DFT results

compound & space group & system & theory & remark & result & observed \\
\hline
B27 TiSi & - & [100] axis strained by +2%, remaining dimensions unchanged & DFT (r2SCAN) & - & electronic DOS in a window of about ±0.2 eV centered on the Fermi energy 0.295 states/eV per atom & - \\
Zn₂Mg₆CN & P4/mmm, no. 123 & (100) biaxial strain, ε∥ = +1.6%, ε⊥ = 0 & PBE+D3 & - & electronic DOS in a window of about ±0.2 eV centered on the Fermi energy 0.332 states/eV per atom & - \\
CuAl & Pm3̄m, no. 221 & - & DFT (PBEsol) & - & electronic DOS in a window of about ±0.2 eV centered on the Fermi energy 0.322 states/eV per atom; average Fermi velocity 8.945 10⁵ m/s; energy relative to the P1̄ phase 69.21 meV per atom & - \\
PbAlNa & P4/nmm, no. 129 & - & DFT (PBE) & doubtful & electronic DOS in a window of about ±0.2 eV centered on the Fermi energy 0.206 states/eV per atom & - \\
rock salt LaS & Fm3̄m, no. 225 & - & revPBE & - & electronic DOS in a window of about ±0.2 eV centered on the Fermi energy 0.472 states/eV per atom; average Fermi velocity 8.503 10⁵ m/s & - \\
Mo₅WNb & Fmm2, no. 42 & -0.8% [001] uniaxial strain & MS2 & - & electronic DOS in a window of about ±0.2 eV centered on the Fermi energy 0.504 states/eV per atom & - \\
ZrN & P6₃/mmc, no. 194 & in the NbN lattice & DFT (PBEsol) & - & electronic DOS in a window of about ±0.2 eV centered on the Fermi energy 0.296 states/eV per atom; average Fermi velocity 5.335 10⁵ m/s & - \\
SnZrSe₄ & P3̄m1, no. 164 & in the VSnSe₄ lattice & PBE+D3(BJ) & - & electronic DOS in a window of about ±0.2 eV centered on the Fermi energy 0.156 states/eV per atom & - \\
NbSSe & - & two-dimensional crystal, in the MoSSe lattice & DFT (PBEsol) & - & electronic DOS in a window of about ±0.2 eV centered on the Fermi energy 0.942 states/eV per atom & - \\
CoScO₃ & P6₃/mmc, no. 194 & pressurized to 3 GPa & DFT (PBE) & - & electronic DOS in a window of about ±0.2 eV centered on the Fermi energy 0.495 states/eV per atom; spin polarization near EF -79.90 %; largest on-site spin moment 1.343 Bohr magnetons & - \\
TaVSi₄ & Amm2, no. 38 & - & DFT (PBEsol) & - & electronic DOS in a window of about ±0.2 eV centered on the Fermi energy 0.561 states/eV per atom & - \\
LiAg2 & P2/m & +0.5% uniaxial strain along [010] & DFT-LDA & - & electronic DOS in a window of about ±0.2 eV centered on the Fermi energy 0.251 states/eV per atom; energy difference ΔE with respect to the unstrained lattice 0.050 meV per atom; uniaxial stress (+ tensile, − compressive) 0.325 GPa & - \\
HfWN2 & P-6m2 & - & vdW-DF-cx & - & electronic DOS in a window of about ±0.2 eV centered on the Fermi energy 0.303 states/eV per atom; average Fermi velocity 2.763 10⁵ m/s; VRH shear modulus G 164.3 GPa; modulus of elasticity (Hill average) 419.6 GPa; stiffness matrix element C11 562.0 GPa; stiffness matrix element C12 203.9 GPa & - \\
Sc2CO & P-6m2 & - & DFT (r2SCAN) & - & electronic DOS in a window of about ±0.2 eV centered on the Fermi energy 0.036 states/eV per atom & - \\
Sr2ZrRuO6 & P4/mmm & at 10 GPa & DFT (PBE) & doubtful & electronic DOS in a window of about ±0.2 eV centered on the Fermi energy 0.293 states/eV per atom; spin polarization near EF -19.35 % & - \\
FeNi₃ & Fm3̄m, no. 225 & - & DFT-LDA & doubtful & electronic DOS in a window of about ±0.2 eV centered on the Fermi energy 1.026 states/eV per atom; spin polarization near EF -50.33 % & - \\
Ti₃WSi₄ & Pmm2, no. 25 & [001] axis strained by -1.5%, remaining dimensions unchanged & DFT (r2SCAN) & doubtful: the average over energy may be far from the value at the Fermi level itself, and can even change the other way & electronic DOS in a window of about ±0.2 eV centered on the Fermi energy 0.422 states/eV per atom & - \\
SnHgMn₂ & Pmmm, no. 47 & - & DFT (r2SCAN) & not the ground state & electronic DOS in a window of about ±0.2 eV centered on the Fermi energy 0.613 states/eV per atom; average Fermi velocity 4.014 10⁵ m/s; spin polarization near EF -47.54 %; largest on-site spin moment 3.910 Bohr magnetons & - \\
Ag5NBr2 & R-3m & on the lattice of Ag5NI2 & DFT (PBEsol) & - & electronic DOS in a window of about ±0.2 eV centered on the Fermi energy 0.220 states/eV per atom & - \\
gamma′-AlNi₃ & - & - & DFT (PBEsol) & - & electronic DOS in a window of about ±0.2 eV centered on the Fermi energy 0.895 states/eV per atom; average Fermi velocity 2.383 10⁵ m/s; spin polarization near EF -39.42 %; largest on-site spin moment 0.240 Bohr magnetons & ordered moment 0.075 μB (cubic Cu3Au type (L1_2), for Ni, magnetisation) \\
TiHfSiGe & Pmm2, no. 25 & pressurized to 2 GPa & SCAN & - & electronic DOS in a window of about ±0.2 eV centered on the Fermi energy 0.461 states/eV per atom & - \\
TiWP₂Cl₂ & P6̄m2, no. 187 & in the WCrP₂Cl₂ lattice & DFT (PBEsol) & - & electronic DOS in a window of about ±0.2 eV centered on the Fermi energy 0.728 states/eV per atom & - \\
Pb₂Si₃Ge₅ & R3m, no. 160 & in the Sn₂Si₃Ge₅ lattice & DFT (PBE) & - & electronic DOS in a window of about ±0.2 eV centered on the Fermi energy 0.138 states/eV per atom & - \\
ZrMoN₂ & P4/mmm, no. 123 & in the HfZrN₂ lattice & SCAN & - & electronic DOS in a window of about ±0.2 eV centered on the Fermi energy 0.709 states/eV per atom; average Fermi velocity 4.589 10⁵ m/s & - \\